Computed values

According to DFT-PBEsol, a (111) slab of fluorite-type CoSi2 [Fm-3m] (12.3 Å thick film) has a work function of 5.06 eV. When CoSi2 (Fm-3m) is measured, the work function is 4.77 eV (photoemission in ultrahigh vacuum).